Computed values

compound  symmetry  system  measured  method  remark  result
Rh<sub>2</sub>CuAl  #225  -  -  TASK  -  N(E) within ~0.2 eV of E<sub>F</sub> 0.840 states/eV per atom; average band velocity magnitude at E<sub>F</sub> 4.141 10⁵ m/s
BiInS<sub>3</sub>  #62  substitutional As impurity at the Bi site, 1/8 substitution  BiInS3 (Pnma): band gap = 1.3 eV (film, 500 nm, optical absorption)  optPBE-vdW  -  computed maximum bandgap in the neighbourhood of the Fermi energy 1.511 eV; computed occupied-unoccupied gap 1.511 eV
Zr<sub>3</sub>InC (100) surface  #12  9.7 Å thick film  -  DFT-PBEsol  -  work function 3.8 eV
CaCuO<sub>2</sub> (110) surface  #65  8.1 Å thick film  -  DFT-PBEsol  -  specific surface energy 1.2 J m-2
ScTiIrNi (110) surface  #216  8.8 Å thick film  -  rMS-RPBEl  -  work function 3.7 eV
HfAl<sub>2</sub>Ga  #22  -  -  DFT-PBEsol  doubtful  imaginary refractive index (589 nm) 2.303
Al<sub>3</sub>PAsSb  #156  substitutional S impurity at the As site (site 1 of 2), 1/8 substitution  -  DFT-PBEsol  -  energy of substitution 0.0 eV
Mo<sub>2</sub>RhPt  #25  neutral Pt monovacancy, 32 atoms/cell  -  DFT-r2SCAN  -  average outward relaxation of the first-neighbor shell around the defect -0.042 Å; greatest distance moved by any host atom 0.070 Å
MgFeAlO<sub>4</sub>  #74  -  -  GW (G₀W₀@r²SCAN)  -  computed maximum bandgap in the neighbourhood of the Fermi energy 4.813 eV; computed occupied-unoccupied gap 4.813 eV
NbRu<sub>3</sub>Ge<sub>2</sub> (101) surface  #123  5.7 Å thick film  -  DFT-PBEsol  -  N(E) within ~0.2 eV of E<sub>F</sub> 0.830 states/eV per atom
Ta<sub>6</sub>NbN<sub>7</sub>  #6  substitutional Hf impurity at the Ta site (site 2 of 3), 1/12 substitution  -  r²SCAN+rVV10+SOC  -  N(E) within ~0.4 eV of E<sub>F</sub> 0.234 states/eV per atom
Hf<sub>2</sub>ZrPd<sub>9</sub>  #123  -  -  DFT-r2SCAN  doubtful: the average over energy may be far from the value at the Fermi level itself, and can even change the other way  N(E) within ~0.4 eV of E<sub>F</sub> 0.553 states/eV per atom
α-iron disilicide  -  substitutional Zr impurity at the Fe site, 1/8 substitution  -  DFT-r2SCAN  doubtful  N(E) within ~0.4 eV of E<sub>F</sub> 0.306 states/eV per atom; spin polarization near the Fermi level 10.92 %; total spin moment per cell 5.557 μ_B; largest atomic spin magnetic moment 1.150 μ_B
Y<sub>2</sub>FeAl<sub>4</sub>Ga<sub>2</sub>  #139  -  -  DFT-r2SCAN  doubtful  ΔE<sub>f</sub> -0.5 eV/atom
Li2PtBr6  P-31m  -  -  DFT (LDA)  -  hole conductivity effective mass (directional harmonic mean) 1.630 m₀
FrLi<sub>2</sub>AgS<sub>2</sub>  #12  -  -  DFT-PBEsol  -  onset energy of strong light absorption (abs. coeff. 10/μm) 3.050 eV; reflectance at 589 nm 14.11 %; 589 nm refractive index 2.204; imaginary refractive index (589 nm) 0.000; 193 nm refractive index 1.419; imaginary refractive index (193 nm) 0.736